- NiWO3F2 (space group Cmcm): PBE+U net magnetization 0.00 μ_B/atom
- RuFe (space group Pm-3m): WC density of states within about 0.2 eV of the Fermi energy 1.279 states/eV per atom, average electron speed at the Fermi level 4.065 10⁵ m/s, spin polarization ratio near the Fermi energy -21.35 %, largest on-site spin moment 2.360 Bohr magnetons
- CoNi$_4$Si$_{10}$ (cobalt nickel silicide) (space group #71): DFT (PBEsol) longest Si bond length in the first coordination shell 2.709 angstrom
- Ba$_2$BiNbO$_6$ (barium bismuth niobium oxide) (space group #123): BLYP (remark: doubtful: it includes the strain energy of another functional's geometry) formation energy per atom -2.47 eV atom⁻¹
- Ba$_2$SrHf$_3$O$_9$ (barium strontium hafnium oxide) (space group #65): DFT (PBE) cell volume per atom 14.5 Å^3/atom
- low quartz (SiO$_2$), -3% biaxial strain in the (0001) plane, other dimensions held: Vashishta (force field) ΔE vs. the undeformed cell 6.635 meV/atom, mean biaxial stress (tension positive) -3.012 GPa
- Nb-Cr compound NbCr (space group #65): DFT (PBE) density of states within about 0.2 eV of the Fermi energy 0.769 states/eV per atom, average electron speed at the Fermi level 5.734 10⁵ m/s
- Y$_2$O$_3$ (yttrium oxide) (space group #167), -0.8% biaxial strain in the (11-20) plane: PBE0@PBE computed band gap 6.85 eV; vs measured: unstrained Y2O3 (cubic, Ia-3): band gap 5.6 eV
- In$_7$PAs$_6$ (space group #146), +1.5% biaxial strain in the (11-20) plane: HSE06 hybrid DFT computed band gap 0.38 eV
- Ga$_3$AlO$_6$ (gallium aluminum oxide) (space group #8), +2% uniaxial strain along [010]: DFT (PBEsol) m$_e$* 0.27 m₀
- MoCo2 (space group Fd-3m), +1.5% uniaxial strain along [001]: BLYP net magnetization 0.43 μ_B/atom
- BaNCTeCl (space group P21/m), +2.4% biaxial strain in the (100) plane: PW91 directionally averaged hole effective mass (harmonic mean) 1.762 m₀
- ilmenite-type ZnSiO3 (space group R-3), +1.5% uniaxial strain along [1-100]: DFT (PBE) cell volume per atom 9.4 Å^3/atom; vs measured: unstrained ZnSiO3 (C2/c): volume 11.05 Å³/atom (diffraction)
- Bi$_2$RuFeO$_6$ (bismuth ruthenium iron oxide) (space group #146), +0.8% uniaxial strain along [0001]: DFT (PBEsol) density of states within about 0.2 eV of the Fermi energy 0.698 states/eV per atom, spin polarization ratio near the Fermi energy 16.50 %, largest on-site spin moment 3.603 Bohr magnetons
- SiGe (space group R-3m), +2% biaxial strain in the (0001) plane: Tersoff (force field) cell volume per atom 21.9 Å^3/atom
- TaNb2P3 (space group Cm): DFT (PBE) (remark: doubtful) Hill shear modulus 109.7 GPa, isotropic Young's modulus in the Voigt–Reuss–Hill (VRH) scheme 276.9 GPa, ν$_{VRH}$ 0.262, longitudinal wave speed c$_L$ in a polycrystal 6.534 km/s, transverse wave speed c$_T$ in a polycrystalline solid 3.711 km/s, Debye temperature from elastic constants 487.8 K
- rhombohedral NiF$_3$ (space group #167): WC net magnetization 0.25 μ_B/atom
- LiC (lithium carbide) (space group #71), +2.4% biaxial strain in the (001) plane: DFT (PBEsol) length of lattice vector a 3.659 angstrom, unit-cell edge length b 4.923 angstrom, cell length c 5.266 angstrom, mass density 1.327 g cm⁻³, mean distance to the closest neighbouring atom 1.741 angstrom, minimum distance from C to its nearest neighbors 1.261 angstrom; vs measured: LiC (Immm): a = 3.652, b = 4.831, c = 5.434 Å (diffraction, on the paper's own axes); unstrained LiC (orthorhombic, Immm): density 1.3 g/cm³
- Ba$_3$Ti$_2$SnO$_9$ (barium titanium tin oxide) (space group #123): DFT (PBE) formation energy per atom -2.81 eV atom⁻¹
- Ni-Au-Mg compound NiAuMg$_2$ (space group #123), +0.5% biaxial strain in the (110) plane: DFT (PBE) density of states within about 0.2 eV of the Fermi energy 0.463 states/eV per atom, average electron speed at the Fermi level 6.727 10⁵ m/s, ΔE vs. the undeformed cell 0.182 meV/atom, mean biaxial stress (tension positive) 0.237 GPa
- w-BN (space group #186): mBJ directionally averaged hole effective mass (harmonic mean) 0.712 m₀
- MnCoF$_4$ (manganese cobalt fluoride) (space group #35), +1.6% uniaxial strain along [010]: DFT (PBE) net magnetization 0.00 μ_B/atom
- rock-salt GeSe (space group Fm-3m), -1.5% biaxial strain in the (001) plane: MACE-MPA-0 (machine-learned potential) cell volume per atom 22.1 Å^3/atom; vs measured: unstrained GeSe (Pnma): volume 22.91 Å³/atom (diffraction)
- AgHg$_2$InSe$_4$ (silver mercury indium selenide) (space group #8): r2SCAN meta-GGA formation energy per atom -0.38 eV atom⁻¹
- HfSe$_2$ (hafnium selenide) (space group #137), at 0.5 GPa: r2SCAN meta-GGA computed min. direct gap 0.572 eV; vs measured: HfSe2 (1T, P-3m1) at ambient pressure: smallest direct gap 2.02 eV (reflectivity)
- Si4C3Ge (space group Cm), -2% uniaxial strain along [001]: PET-OMAD-S (machine-learned potential) ΔE vs. the undeformed cell 4.897 meV/atom, applied uniaxial stress (σ > 0 for tension) -6.297 GPa
- RuW$_2$NbO$_8$ (ruthenium tungsten niobium oxide) (space group #65), +4.5% uniaxial strain along [001]: LAK (remark: doubtful) density of states within about 0.4 eV of the Fermi energy 0.336 states/eV per atom
- InGaO$_3$ (indium gallium oxide) (space group #148): GW (G0W0@PBE) computed band gap 3.07 eV; vs measured: InGaO3 (β-Ga2O3 type, C2/m): band gap 3.3 eV (approximate)
- Al4NSb3 (space group Cmmm): PW91 (remark: doubtful) density of states within about 0.2 eV of the Fermi energy 0.381 states/eV per atom
- GeSi$_2$ (space group #8), +1.5% uniaxial strain along [001]: PET-OMat-S (machine-learned potential) ΔE vs. the undeformed cell 1.803 meV/atom, applied uniaxial stress (σ > 0 for tension) 1.815 GPa
- Ni-Ag-Sn compound Ni$_3$Ag$_3$Sn$_2$ (space group #6): MACE-MPA-0 (machine-learned potential) cell volume per atom 16.3 Å^3/atom
- BaFe$_2$S$_3$ (barium iron sulfide) (space group #63): PET-OMat-S (machine-learned potential) cell volume per atom 21.0 Å^3/atom